Computed values

Q: What does r²SCAN give for TiAl<sub>2</sub> (Cmmm, #65)?
A: The near-Fermi-level density of states (DOS, window half-width ≈ 0.2 eV) is 0.402 states/eV per atom.

Q: What does GGA-PBE give for Ga substituting for Zn (site 5 of 5) in MgZn5O6 (P1) (1 in 10)?
A: The unit-cell edge length a is 3.299 Å, the b lattice parameter is 5.311 Å, the lattice parameter c is 8.707 Å, the ⟨d<sub>NN</sub>⟩ (dopant site, 4-fold coordination) is 1.921 Å and the lattice volume change on a per-atom basis is 1.010 %.

Q: What does GGA-PBEsol give for a (001) slab of rocksalt hafnium(III) nitride (Fm-3m, #225) (6.7 Å thick)?
A: The near-Fermi-level density of states (DOS, window half-width ≈ 0.2 eV) is 0.325 states/eV per atom.

Task: estimate the GGA-PBEsol result for Sb<sub>Si</sub> (next to 2 Ni, 4 Pt and 2 Si) in Pt<sub>3</sub>NiSi<sub>4</sub> (Pm, #6) (doped with 6.25% antimony).
Answer: near-Fermi-level density of states (DOS, window half-width ≈ 0.4 eV) 0.293 states/eV per atom

Task: estimate the r²SCAN result for a (0001) slab of alpha-quartz silicon(IV) oxide (P3<sub>2</sub>21, #154) (9.1 Å thick).
Answer: electron affinity 4.41 eV
As measured, SiO2 (amorphous) has an electron affinity of 0.9 eV (300 K, approximate).

Task: estimate the PET-OMAD-S (machine-learned potential) result for neutral Ge<sub>i</sub> in ordered Sn<sub>0.5</sub>Ge<sub>0.25</sub>Si<sub>0.25</sub> (P3m1, #156) (32-site supercell, all Δμ = 0 relative to the elemental phases).
Answer: formation energy 1.34 eV

Task: estimate the PBE+D3(BJ) result for a sheet of HfPtSe<sub>4</sub> (C2/m, #12) (2 layers thick).
Answer: electron affinity 4.75 eV

Q: What does SevenNet-0 (machine-learned potential) give for GaAlNP (P3m1, #156)?
A: The Hill shear modulus is 31.83 GPa, the E<sub>VRH</sub> is 85.28 GPa, the C<sub>11</sub> is 116.8 GPa, the C<sub>12</sub> is 67.22 GPa, the C<sub>13</sub> is 67.18 GPa and the C<sub>33</sub> is 172.1 GPa.

Q: What does PBE0@PBE give for a (001) slab of MgTa<sub>2</sub>O<sub>6</sub> (magnesium ditantalate) (P4<sub>2</sub>/mnm, #136) (13.8 Å thick)?
A: The ionization potential (IP) is 9.11 eV.

Q: What does GGA-PBE give for neutral V<sub>Pb</sub> (8-fold site) in shandite-type Pd<sub>3</sub>Pb<sub>2</sub>S<sub>2</sub> (28-site supercell, all Δμ = 0 relative to the elemental phases) (remark: doubtful: it includes the strain energy of another functional's geometry)?
A: The formation energy is 1.54 eV.

Task: estimate the HSE06@PBE result for a (001) slab of high-temperature clinoenstatite (magnesium metasilicate) (C2/c, #15) (9.9 Å thick).
Answer: ionization potential (IP) 7.55 eV

Task: estimate the DFT-LDA result for a sheet of NaSbSeTe (Pmn2<sub>1</sub>, #31) (2 layers thick) (remark: doubtful).
Answer: energy of cleavage 0.46 J m⁻²

Q: What does GGA-PBEsol give for a (10-10) slab of Ga<sub>3</sub>PAs<sub>2</sub> (P6<sub>3</sub>mc, #186) (10.2 Å thick)?
A: The nearest-neighbor distance averaged over all atoms is 2.378 Å, the slab thickness d between the centres of the outermost atoms is 8.608 Å and the shortest interatomic distance is 2.253 Å.

Task: estimate the GGA-PBE result for a (100) slab of CoNiSi<sub>4</sub> (C2/m, #12) (6.2 Å thick).
Answer: nearest-neighbor distance averaged over all atoms 2.290 Å, slab thickness d between the centres of the outermost atoms 4.454 Å and shortest interatomic distance 2.265 Å

Task: estimate the GGA-PBE result for LiCl (lithium chloride) (Immm, #71) (biaxially strained by +1.6% in the (110) plane).
Answer: theoretical largest eigenvalue gap in the neighborhood of the Fermi level 6.307 eV and theoretical energy gap between occupied and unoccupied states 6.307 eV
Measurements on unstrained LiCl (Fm-3m) find a band gap of 9.4 eV.

Task: estimate the GGA-PBEsol result for a (10-10) slab of MnBi (manganese bismuthide) (P6<sub>3</sub>/mmc, #194) (14.9 Å thick).
Answer: near-Fermi-level density of states (DOS, window half-width ≈ 0.2 eV) 0.491 states/eV per atom, degree of spin polarisation around E<sub>F</sub> -9.84 % and max. atomic spin moment m<sub>s</sub> 3.686 μB

Q: What does GGA-PBEsol give for Ga<sub>Si</sub> (site 9 of 9) in ordered Ge<sub>0.25</sub>Si<sub>0.75</sub> (P3m1, #156) (doped with 2.78% gallium) (remark: doubtful)?
A: The M<sub>tot</sub> per cell is 0.363 μB and the max. atomic spin moment m<sub>s</sub> is 0.018 μB.

Q: What does GGA-PBE give for a neutral Ir vacancy in Li2IrIn (F-43m) (32-atom cell)?
A: The near-Fermi-level density of states (DOS, window half-width ≈ 0.4 eV) is 0.346 states/eV per atom.

Q: What does EAM (force field) give for a (11-20) slab of TaCo<sub>2</sub>Cu (P3m1, #156) (5.3 Å thick)?
A: The E<sub>surf</sub> is 1.78 J m⁻².

Q: What does r2SCAN+D3(BJ) give for P<sub>S</sub> (site 1 of 3) in TaMoS<sub>3</sub>Se (P3m1, #156) (sublattice concentration 1/12)?
A: The unit-cell edge length a is 3.287 Å, the lattice parameter c is 12.38 Å, the ⟨d<sub>NN</sub>⟩ (dopant site, 3-fold coordination) is 2.441 Å and the lattice volume change on a per-atom basis is 0.188 %.

Q: What does optB86b-vdW give for a sheet of SnGeSe4 (P2/m) (4 layers)?
A: The E<sub>vac</sub> − E<sub>F</sub> is 5.83 eV.

Task: estimate the revPBE result for a (11-20) slab of ScInAlN<sub>3</sub> (P3m1, #156) (6.2 Å thick) (remark: doubtful: it includes the strain energy of another functional's geometry).
Answer: E<sub>surf</sub> 1.79 J m⁻²

Task: estimate the HSE06@PBE result for In<sub>6</sub>Se<sub>5</sub>S (Cm, #8).
Answer: theoretical minimum direct band gap 0.971 eV

Q: What does HSE give for Sc<sub>Mo</sub> in a sheet of WMoS<sub>3</sub>Se (doped with 25% scandium) (remark: doubtful: the moment doesn't fit the electron count, so bands are partly filled on this k-mesh)?
A: The theoretical largest eigenvalue gap in the neighborhood of the Fermi level is 0.814 eV, the theoretical energy gap between occupied and unoccupied states is 0.000 eV, the M<sub>tot</sub> per cell is 0.504 μB and the max. atomic spin moment m<sub>s</sub> is 0.210 μB.